Calculations on Hf₅Al₂C₃ (No. 166) (pressure: 8 GPa) with DFT-PBE yield a density of states N(E) averaged over approximately E_F ± 0.2 eV of 0.274 states/eV per atom.
With PET-MAD-S 1.6 (machine-learned potential), we obtain for Ru₂B₃ (No. 194) (+1% (0001) biaxial strain, out-of-plane dimension fixed) a lowest zone-center optical phonon frequency (negative if imaginary) of 103.1 1/cm.
With HSE06@PBE, we obtain for ordered Hf₀.₂₅Zr₀.₇₅O₂ (No. 121) a calculated VBM–CBM gap of 6.16 eV.
Calculations on MgLaHg2 (Fm-3m) (+1% uniaxial strain along [110]) with PET-OMat-S (machine-learned potential) yield an E_strained − E_unstrained of 0.286 meV/atom and a uniaxial tensile stress (negative in compression) of 0.365 GPa.
Calculations on BaAl2Si2 (Pnma) (-0.75% biaxial strain in the (001) plane) with DFT-PBE yield a mean atomic volume of 23.2 Å3/atom. Experiment gives unstrained BaAl2Si2 (Pnma) a volume of 23.12 Å³/atom (10 K, diffraction).
With DFT-PBEsol, we obtain for zinc-blende InP (No. 216) ((001) plane strained biaxially by +2%) an E_strained − E_unstrained of 5.014 meV/atom and a mean in-plane stress σ_∥ (positive = tensile) of 1.689 GPa.
With DFT-r2SCAN, we obtain for delafossite ScCuO2 (R-3m) (at 4.5 GPa) an average electron effective mass of 0.67 m₀.
With DFT-PBEsol, we obtain for TiVO₄ (No. 119) (ε_[001] = +3.6%, uniaxial) a density of states N(E) averaged over approximately E_F ± 0.2 eV of 0.553 states/eV per atom, a spin polarization around the Fermi energy of 97.31 % and a largest local magnetic moment (spin contribution) of 0.957 μB.
Calculations on InScO₃ (No. 160) with SevenNet-0+D3(BJ) (machine-learned potential) yield a formation energy of -2.61 eV atom⁻¹.
Calculations on Al6Sb5Bi (P-4m2) with optB88-vdW yield a formation energy of -0.24 eV atom⁻¹.
With DFT-PBE, we obtain for delta′-NbN (ε_[0001] = +1%, uniaxial) an average transverse strain of -0.202 %.
With DFT-PBE, we obtain for MoVN₂ (No. 123) (pressure: 20 GPa) a Fermi-surface average of v_F of 4.676 10⁵ m/s.
With DFT (LDA), we obtain for GaAl₂P₃ (No. 156) ((0001) plane strained biaxially by -0.8%) a static relative permittivity of 11.1.
With DFT-PBE, we obtain for K2Au4CdS4 (Ibam) a lattice parameter a of 7.084 angstrom, a unit-cell edge length b of 10.91 angstrom, a cell length c of 14.83 angstrom, a calculated density of 6.414 g/cm3 and an average nearest-neighbour interatomic distance of 2.537 angstrom. In experiments on it, a = 6.973, b = 10.568, c = 14.69 Å (diffraction, on the paper's own axes).
Calculations on Ti₄Ir₇Co (No. 12) with PET-OMat-S (machine-learned potential) yield a Hill-averaged shear modulus G_H of 103.4 GPa and a VRH Young's modulus of 270.1 GPa.
With DFT-PBEsol, we obtain for ordered Si₀.₅Ge₀.₅ (No. 187) a Hill-averaged shear modulus G_H of 56.23 GPa, a VRH Young's modulus of 137.0 GPa, a single-crystal elastic constant C11 of 166.8 GPa, a single-crystal elastic constant C12 of 45.31 GPa and a single-crystal elastic constant C13 of 29.13 GPa.